compound, space group, case, functional, remark, result, expt.
In2VO5, Cmcm, "(010) surface plane, thickness t = 10.7 Å", r2SCAN, -, average nearest-neighbor distance 1.933 Å; slab thickness between the outermost nuclei 9.486 Å; closest atom–atom distance 1.688 Å, -
LaRu2GeN, Cmcm, "(100) surface plane, thickness t = 3.9 Å", HSE06, doubtful: it includes the strain energy of another functional's geometry, surface energy σ 1.57 J m-2, -
Ca2AlNbO6, P21/c, "(010) surface, 10.8 Å film", PBEsol, -, calculated smallest direct gap 2.870 eV, -
Sn3Ge7Si2, C2, "neutral Sn vacancy (next to 3 Ge and 1 Sn), 36-atom cell, from the pure elements", SevenNet-0 (machine-learned potential), -, defect formation energy 0.79 eV, -
LiCaGaF6, P312, "(11-20) surface plane, thickness t = 10.2 Å", PBEsol, -, electron affinity 3.20 eV, -
MgAg2Cu, -, "(110) slab, t ≈ 11 Å, outermost Ag atoms replaced with Cd", HSE06, doubtful, work function 4.21 eV, -
GaAlAsSb, Cm, -, HSE06, -, calculated max. energy gap near EF 1.078 eV; calculated energy gap between occupied and unoccupied states 1.078 eV, -
YSiTe3, -, "neutral Si-on-Te antisite in a sheet, 40-atom cell, from the pure elements", r2SCAN, -, defect formation energy 3.38 eV, -
Cs2HfBr2Cl3I, Fmm2, -, HSE06, doubtful, CBM effective mass 1.58 m_0, -
Sr2IrPt3Al4, C222, "point defect Fe_{Pt} (4-fold site), 1/9 substitution", PBEsol, -, substitution energy E_sub 2.48 eV, -
BaYCuTe3, Cmcm, "point defect Zn_{Cu}, 16.7% Zn doping", mTASK, -, calculated max. energy gap near EF 1.574 eV; calculated energy gap between occupied and unoccupied states 0.000 eV, -
tungstia, P-421m, "point defect Bi_{W}, 1/8 substitution", r2SCAN, -, a-axis length 7.682 Å; cell length c 3.895 Å; ⟨d⟩ from the doped site to its 6 NNs 2.039 Å; volumetric strain based on volume per atom 2.464 %, -
Y2BiTe, R-3m, -, LDA, doubtful: it includes the strain energy of another functional's geometry, formation energy -1.19 eV per atom, -
zirconium disulphide, C2/m, "neutral point defect S_{Zr} (site 2 of 2), supercell of 36 atoms, under sulfur-rich conditions", HSE06, doubtful: it includes the strain energy of another functional's geometry, defect formation energy 2.14 eV, -
TiSnS3Se, -, "neutral point defect v_{S} (site 2 of 3) in a sheet, 36-atom supercell", HSE06, doubtful, work function 5.61 eV, -
YIn6, P4/nbm, "(101) surface, 7.7 Å film", r2SCAN, -, work function 4.24 eV, -
2H β-gallium monoselenide, -, -, HSE06+D3(BJ), -, calculated max. energy gap near EF 1.880 eV; calculated energy gap between occupied and unoccupied states 1.880 eV, band gap 2.0 eV
SrCuBiSe3, P21/m, "(010) surface plane, thickness t = 6.1 Å", HSE06, -, VBM depth below vacuum 4.92 eV, -
PbMn2Cl6, P-31m, "(11-20) surface plane, thickness t = 9.7 Å", HSE12s, -, magnetic moment per atom 1.11 Bohr magnetons per atom, -
Nb3B4, C2/m, "point defect Ti_{Nb} (7-fold site), 1/15 substitution", r2SCAN+SOC, -, DOS within ~0.4 eV of EF 0.278 states/eV per atom, -
YHf2Zr3N6, C2/m, -, PBEsol, -, min. optical phonon freq. at Γ (imag. as negative) 114.3 cm^-1, -
CaIr2Zn4, I4/mmm, "(101) surface, 12.3 Å film", r2SCAN, -, DOS within ~0.2 eV of EF 0.529 states/eV per atom, -
HfZrBi, I4mm, "(100) surface plane, thickness t = 11.2 Å", HSEsol+SOC, -, work function 3.77 eV, -
GaAl5, P-3m1, -, TM, -, DOS within ~0.4 eV of EF 0.406 states/eV per atom, -
Rh2AgGa2, P4/mbm, "(100) surface plane, thickness t = 14.2 Å", HSEsol, doubtful: it includes the strain energy of another functional's geometry, surface energy σ 1.93 J m-2, -
Ta2P, I4/mcm, -, HSE06, -, calculated band-gap energy 0.00 eV, -
Y2ZnIn, P4/mmm, "(110) surface plane, thickness t = 5.1 Å", r2SCAN+SOC, -, surface energy σ 1.11 J m-2, -
Ti6Co5Cu, Immm, -, PBEsol, -, magnetic moment per atom 0.24 Bohr magnetons per atom, -
Sc3Ni8In, R3m, "neutral point defect Ni_{Sc} (next to 12 Ni and 4 Sc), 36-atom host supercell, chemical potentials taken from the elemental phases", r2SCAN, -, defect formation energy 1.22 eV, -
Zr4NbC4, -, "(001) film, about 9 Å thick (on the ordered crystal's own axes), with Ge for the outermost C", HSE06, -, calculated band-gap energy 0.00 eV, -
chromium gallium carbide, R-3m, "neutral point defect v_{Cr}, 28-atom supercell", PBEsol, -, average outward displacement of the defect's nearest neighbors -0.050 Å; greatest distance moved by any host atom 0.085 Å, -
Ti2Nb, -, "(001) slab, t ≈ 13 Å, outermost Ti atoms replaced with Ta", LDA, -, calculated band-gap energy 0.00 eV, -